Simulation summary

When Al2 Ga1 in No. 164 (-1.2% (0001) biaxial strain) is calculated with PET-OMat-S (machine-learned potential), the cell volume per atom is 17.0 Å³ per atom.

We ran GGA-PBEsol on Na2TaNbO6 in R3 (+1.5% biaxial strain in the (0001) plane) and found that its calculated lowest direct band-gap energy E_dir is 2.663 eV.

When HgZnOS in P3m1 is calculated with GGA-PBEsol, the lattice parameter a is 3.574 angstrom, the cell parameter along the c axis is 6.428 angstrom, the mass density is 7.335 g/cc and the mean NN distance is 2.188 angstrom.

When unstrained Sr2NiWO6 (I4/m) is measured, the band gap is 3.3 eV (powder, UV-vis diffuse reflectance). We ran GGA-PBEsol on cubic double perovskite strontium nickel tungstate (-2.4% (111) biaxial strain, out-of-plane dimension fixed) and found that its calculated E_g is 0.83 eV.

We ran GGA-PBEsol on Au1 Cu3 Sn4 in No. 12 ([010]–[100] shear strain: +3%) (remark: doubtful) and found that its shearing stress (τ) is 1.253 GPa.

We ran r²SCAN on lutetium niobate (LuNbO4) in No. 13 (-0.75% (001) biaxial strain) and found that its strain energy per atom is 1.428 meV atom⁻¹ and its direction-averaged in-plane stress σ_ip (positive for tension) is -2.104 GPa.

When Bi2 Ga2 O9 V2 in No. 55 is calculated with PBE+U, the largest local spin magnetic moment μ_spin is 1.860 Bohr magnetons.

In experiments on CsCl (phase not stated), the static permittivity is 7.2 (single crystal, low frequency). When rock-salt CsCl in Fm-3m is calculated with PBE+D3(BJ), the ε_s is 5.8.

When ordered CuCl0.5I0.5 in No. 99 is calculated with PBEsol0, the calculated E_g is 2.49 eV.

We ran PBE+D3(BJ) on WReS4 in R3m (at 1.5 GPa) and found that its lattice parameter a is 3.137 angstrom, its cell parameter along the c axis is 35.40 angstrom, its mass density is 8.228 g/cc, its mean NN distance is 2.397 angstrom and its mean bond length between the W site and its 6 nearest neighbours is 2.403 angstrom.

When C3 Ge6 Si1 in No. 160 is calculated with LAK, the near-Fermi-level density of states (DOS, window half-width ≈ 0.2 eV) is 0.264 states/eV per atom.

We ran DFT-LDA on O4 Ta1 Ti1 in No. 113 (-1.5% (001) biaxial strain) and found that its near-Fermi-level density of states (DOS, window half-width ≈ 0.4 eV) is 0.532 states/eV per atom, its spin polarisation near the Fermi level is 48.19 % and its largest local spin magnetic moment μ_spin is 0.689 Bohr magnetons.

When Al2 Ca1 Hf1 O6 in No. 44 is calculated with GLLB-SC, the calculated E_g is 7.16 eV.

We ran PBE+D3(BJ) on Al1 B3 N4 in No. 25 (pressure: 3 GPa) and found that its lattice parameter a is 2.628 angstrom, its lattice parameter b is 6.204 angstrom, its cell parameter along the c axis is 4.694 angstrom, its mass density is 2.505 g/cc, its mean NN distance is 1.494 angstrom and its shortest bond length from B to its first coordination sphere is 1.361 angstrom.

We ran r2SCAN+D3(BJ)-ATM on a 2D form of boron nitride (BN) and found that its ionization potential (IP) is 6.04 eV.

We ran rVV10 on GaGe2SbTe5 in P3m1 and found that its mass density is 6.007 g/cc, its mean NN distance is 2.967 angstrom, its lattice parameter a is 4.276 angstrom, its cell parameter along the c axis is 17.02 angstrom and its mean bond length between the Ga site and its 6 nearest neighbours is 3.006 angstrom.

We ran GGA-PBEsol on Mo2 Nb1 Ru1 in No. 225 and found that its near-Fermi-level density of states (DOS, window half-width ≈ 0.2 eV) is 1.177 states/eV per atom.

When ordered In0.25Ga0.25Al0.5Sb in No. 1 (P1-type order, 54% pairs of dissimilar atoms) is calculated with LAK, the average electron effective mass is 0.09 mₑ.

When Mo4S5Se3 in Cm (-3.6% biaxial strain in the (100) plane, other dimensions held) is calculated with PBE+D3(BJ), the hole effective mass (harmonic mean over directions) is 1.017 mₑ, the strain energy per atom is 42.54 meV atom⁻¹ and the direction-averaged in-plane stress σ_ip (positive for tension) is -10.99 GPa.

When Ga3Al2As4Sb in R3m is calculated with GFN1-xTB (tight binding) (remark: without LO-TO splitting), the highest-frequency Γ mode without LO–TO splitting is 382 1/cm.

When Co1 Dy1 Li2 in No. 215 is calculated with GGA-PBE, the lattice parameter a is 6.525 angstrom.

When Co2 Ni1 Ru1 Si8 in No. 10 is calculated with SCAN, the near-Fermi-level density of states (DOS, window half-width ≈ 0.4 eV) is 0.312 states/eV per atom.

We ran PBEsol0 on ScAlGa2O6 in Cm and found that its calculated lowest direct band-gap energy E_dir is 5.536 eV.

When Bi4 La1 Pt4 Y3 in No. 8 is calculated with PET-OMAD-S (machine-learned potential), the ΔE_f is -1.04 eV atom⁻¹.